Computed values

LuAgS2 in C2 was studied in r2SCAN meta-GGA (remark: without LO-TO splitting), where its highest Γ-point phonon frequency equals 299 cm⁻¹. AuPS₂ in Pm, No. 6 was studied in BEEF-vdW (remark: without LO-TO splitting), where its highest Γ-point phonon frequency equals 573 cm⁻¹. Within GGA-PBEsol, As₃B₅PSb in R3m, No. 160 (remark: without LO-TO splitting) is found to have a highest Γ-point phonon frequency of 761 cm⁻¹. Within PET-OMAD-S (machine-learned potential), In2ZrTi in P4mm (remark: without LO-TO splitting) is found to have a highest Γ-point phonon frequency of 218 cm⁻¹. Within GAM, CaS₃ in Aea2, No. 41 (-2.25% (001) biaxial strain, out-of-plane dimension fixed) (remark: without LO-TO splitting) is found to have a highest Γ-point phonon frequency of 547 cm⁻¹. CdPb₂SnTe₄ in R3m, No. 160 (under uniaxial strain of -1% in the [0001] direction) was studied in GGA-PBEsol (remark: without LO-TO splitting), where its highest Γ-point phonon frequency equals 129 cm⁻¹. CdZnGaAl2 in I4mm was studied in PET-OMAD-S (machine-learned potential) (remark: without LO-TO splitting), where its highest Γ-point phonon frequency equals 295 cm⁻¹. Within PBEsol+D3(BJ), CO₃Sr in R3m, No. 160 (+2% strain along the [11̄00] axis, no transverse cell relaxation) (remark: without LO-TO splitting) is found to have a highest Γ-point phonon frequency of 1436 cm⁻¹. In experiments on unstrained CO3Sr (Pnma), the highest zone-centre phonon is 1546 cm⁻¹ (298 K, Raman spectroscopy). Within HSE06 hybrid DFT, Pb6S3SeTe2 in C2/m (+3.6% shear strain between [010] and [100]) (remark: without LO-TO splitting) is found to have a highest Γ-point phonon frequency of 193 cm⁻¹. Within GGA-PBEsol, cadmoselite (CdSe) (-0.5% equibiaxial strain in (101̄0)) (remark: without LO-TO splitting) is found to have a highest Γ-point phonon frequency of 187 cm⁻¹. Within r2SCAN meta-GGA, KCuTe in P-6m2 (remark: without LO-TO splitting) is found to have a highest Γ-point phonon frequency of 181 cm⁻¹. Within PET-OMat-S (machine-learned potential), Pd₇Ti in Fm3̄m, No. 225 (-1.5% equibiaxial strain in (001)) (remark: without LO-TO splitting) is found to have a highest Γ-point phonon frequency of 229 cm⁻¹. Ru₃Zn in I4/mmm, No. 139 was studied in HSE06 hybrid DFT (remark: without LO-TO splitting), where its highest Γ-point phonon frequency equals 245 cm⁻¹. Within HISS, α-Ta2C in P-3m1 (+3.6% shear strain between [11-20] and [1-100]) (remark: without LO-TO splitting) is found to have a highest Γ-point phonon frequency of 725 cm⁻¹. Within GGA-PBEsol, AgGaSSe in I2₁2₁2₁, No. 24 (remark: without LO-TO splitting) is found to have a highest Γ-point phonon frequency of 334 cm⁻¹. BaBi2Al2O7 in R32 (-1.5% biaxial strain in the (0001) plane) was studied in r2SCAN meta-GGA (remark: without LO-TO splitting), where its highest Γ-point phonon frequency equals 930 cm⁻¹. Within HSE03, RhV in Pmma, No. 51 (remark: without LO-TO splitting) is found to have a highest Γ-point phonon frequency of 266 cm⁻¹. Within r2SCAN meta-GGA, AlAsGa₂P₂ in Imm2, No. 44 (remark: without LO-TO splitting) is found to have a highest Γ-point phonon frequency of 434 cm⁻¹. SrAgSn in P63/mmc was studied in HSE06 hybrid DFT (remark: without LO-TO splitting), where its highest Γ-point phonon frequency equals 142 cm⁻¹. Within MACE-MPA-0 (machine-learned potential), InNTi₃ in Cmmm, No. 65 (remark: without LO-TO splitting) is found to have a highest Γ-point phonon frequency of 526 cm⁻¹. BaLa2Pt in R3m (on the lattice of BaLa2Co) was studied in MACE-MPA-0 (machine-learned potential) (remark: without LO-TO splitting), where its highest Γ-point phonon frequency equals 114 cm⁻¹. CdMoF6 in R-3 was studied in r2SCAN meta-GGA (remark: without LO-TO splitting), where its highest Γ-point phonon frequency equals 624 cm⁻¹. TaPt6Si4 in P-6m2 was studied in GGA-PBEsol (remark: without LO-TO splitting), where its highest Γ-point phonon frequency equals 468 cm⁻¹. Mn₂Sb₂Sr in P3̄m1, No. 164 was studied in SevenNet-l3i5 (machine-learned potential) (remark: not the ground state; without LO-TO splitting), where its highest Γ-point phonon frequency equals 132 cm⁻¹. TiNbZn4 in F-43m was studied in GGA-PBEsol (remark: without LO-TO splitting), where its highest Γ-point phonon frequency equals 337 cm⁻¹. Fe₄Ir in I4/m, No. 87 (under uniaxial strain of +3% in the [110] direction) was studied in GGA-PBEsol (remark: without LO-TO splitting), where its highest Γ-point phonon frequency equals 301 cm⁻¹. BaO₆PbS in P312, No. 149 (with the lattice vectors of RaPbSO₆) was studied in HSE06 hybrid DFT (remark: without LO-TO splitting), where its highest Γ-point phonon frequency equals 725 cm⁻¹. Within GGA-PBEsol, Ge3Si7 in Imm2 (remark: without LO-TO splitting) is found to have a highest Γ-point phonon frequency of 492 cm⁻¹. Experimentally, Ge3Si7 (alloy, Fd-3m) has a highest zone-centre phonon of 499 cm⁻¹ (film, Raman). TiPt6Pd in P4/mmm (+2% biaxial strain in the (001) plane, other dimensions held) was studied in EAM (force field) (remark: without LO-TO splitting), where its highest Γ-point phonon frequency equals 224 cm⁻¹. Within MACE-MPA-0 (machine-learned potential), Al₂AsIn₂PSb₂ in Fmm2, No. 42 (remark: without LO-TO splitting) is found to have a highest Γ-point phonon frequency of 361 cm⁻¹. CoLa₂MnSi₆ in Amm2, No. 38 (-2.25% (001) biaxial strain, out-of-plane dimension fixed) was studied in r2SCAN meta-GGA (remark: without LO-TO splitting), where its highest Γ-point phonon frequency equals 406 cm⁻¹. Within r2SCAN meta-GGA, O₃Sr₂Zn in Pnma, No. 62 (+2% equibiaxial strain in (100)) (remark: without LO-TO splitting) is found to have a highest Γ-point phonon frequency of 534 cm⁻¹.